r2SCAN+rVV10 predicts that KNiGe [P4/nmm] has a magnetic moment per atom of 0.00 μB per atom.
r2SCAN+rVV10 predicts that the cesium lanthanum beryllium nitride CsLaBe4N4 [P4/mbm, #127] has a volumetric mass density of 4.41 g/cm³, an energy relative to competing phases of 23 meV/atom and an E_coh of 5.15 eV atom⁻¹.
PBE predicts that the (0 0 1) face of BaRhGa intermetallic [P4/nmm, #129] has an electron work function of 2.11 eV.
r2SCAN gives the (10-13) face of BaPdAl intermetallic [P63/mmc, #194] a surface formation energy of 0.60 J/m2.
r2SCAN predicts that the sodium barium oxide Na4BaO3 [R-3, #148] has a magnetic moment per atom of 0.00 μB per atom.
r2SCAN predicts that VNi6Al intermetallic [Fm-3m, #225] has a maximum on-site magnetic moment of 0.33 Bohr magnetons, a magnetization of 0.02 T, an unsigned degree of spin polarisation at EF of 56 % and a lowest energy among non-FM spin configurations, referenced to FM of 2 meV per magnetic atom.
PBE predicts that LiBaIr [P63/mmc] has a cell volume per atom of 23.8 Å3/atom.
PBE0 gives the magnesium vanadium oxide MgV2O6 [C2/m, #12] a theoretical band-gap energy of 5.05 eV.
PBEsol gives MoS2: monolayer MoS2 with 1 Cl, 1 N and 1 H added, and 1 S removed, structure 7c8c3c an energy difference ΔE with respect to the starting configuration of -1.75 eV.
DD-r2SCANH with spin-orbit coupling predicts that BiSbBr4Cl2 [C2] has a theoretical band-gap energy of 3.19 eV.
PBE with harmonic transition-state theory and trapping gives H in W with 8 ppm Zr at 280 °C a log₁₀[D_app/(m² s⁻¹)] of -8.495 and a log₁₀ Φ (Φ in mol·m⁻¹·s⁻¹·Pa^−0.5) of -17.87.
r2SCAN+rVV10 gives the (1 1 1) face of lithium titanium chloride Li2TiCl6 [C2/m, #12] a surface formation energy of 0.21 J/m2.
r2SCAN predicts that CeNiSn intermetallic [Pnma, #62] has a cell volume per atom of 21.6 Å3/atom. When CeNiSn (Pnma) is measured, the volume is 21.77 Å³/atom (diffraction).
r2SCAN+rVV10 gives the cesium lithium scandium bromide Cs2LiScBr6 [P-3m1, #164] a magnetic moment per atom of 0.00 μB per atom.
r2SCAN predicts that HfPd2Au intermetallic [Pmmn, #59] has a formation energy of -0.74 eV atom⁻¹.
r2SCAN predicts that the sodium tantalum oxide Na3TaO4 [P2/c, #13] has a volumetric mass density of 5.44 g/cm³, an energy relative to competing phases of -97 meV/atom and an E_coh of 5.33 eV atom⁻¹.